formula; symmetry; case; theory; remark; result; experiment
Ta3Al2N; P4132; (210) facet; r2SCAN meta-GGA; -; E_surf 2.49 J m-2; -
Zn2Te3O8; C2/c; -; r2SCAN meta-GGA; -; magnetic moment per atom 0.00 μ_B/atom; -
Ga4SnSb2Te; I-42m; magnesium interstitial; r2SCAN meta-GGA; -; change in total magnetization of the cell upon insertion of one Mg atom 0.00 μB; -
SrBe3O4; P-62c; -; r2SCAN+rVV10; -; V/N 10.1 Å3/atom; volume 10.21 Å³/atom (diffraction)
Ba2BiF2; I4/mmm; -; r2SCAN meta-GGA; -; "calculated density 6.15 g/cc; energy above the lowest-energy combination of other phases 12 meV per atom; energy of cohesion 4.56 eV per atom; D(EF) 0.19 per eV per atom"; -
AgCu24Ti3Mo4Se32; I-42m; -; r2SCAN meta-GGA; -; bulk modulus 40 GPa; -
Sm2C2Te; C2/m; -; HSE06 hybrid DFT; 4f moments left out; magnetic moment per atom 0.00 μ_B/atom; -
Ba2Ti11O24; P1; -; r2SCAN meta-GGA; -; calculated VBM–CBM gap 3.16 eV; -
NiZnAl4; I4/mcm; -; r2SCAN meta-GGA; -; calculated VBM–CBM gap 0.00 eV; -
ordered Ge0.3125Si0.6875; P1; boron interstitial; r2SCAN meta-GGA; with the framework broken; single-atom boron binding energy in the host -3.74 eV; -
Ba3In2O6; I4/mmm; -; r2SCAN meta-GGA; -; "calculated density 6.41 g/cc; energy above the lowest-energy combination of other phases -16 meV per atom; energy of cohesion 4.95 eV per atom"; -
TiV2O4; Cmmm; (201) facet, on: cation; r2SCAN+U; -; "energy change upon H2O adsorption on a metal or metalloid ion -0.84 eV; energy change upon NH3 adsorption on a metal or metalloid ion -0.99 eV; adsorption energy difference (H2O minus NH3) at a metal or metalloid cation site 0.15 eV"; -
Zn2AsN3; Cmc21; (100) facet; r2SCAN meta-GGA; -; E_surf 1.30 J m-2; -
Sc2HfN2; R-3m; -; r2SCAN meta-GGA; -; enthalpy of formation -1.68 eV per atom; -
Rb8Li8Mg7CrO16; P1; -; r2SCAN meta-GGA; -; "calculated density 3.61 g/cc; energy above the lowest-energy combination of other phases 87 meV per atom; energy of cohesion 4.03 eV per atom"; -
Pd7Cu; Fm-3m; -; DFT (PBEsol); -; "area-averaged γ of the equilibrium crystal shape (ECS) 1.80 J m-2; fraction of the Wulff shape covered by the predominant {hkl} family 55.2 %; flatness of the equilibrium crystal shape 1; Wulff shape elongation 1; Wulff shape sphericity Ψ 0.94; 5 nm particle formation energy 0.169 eV per atom"; -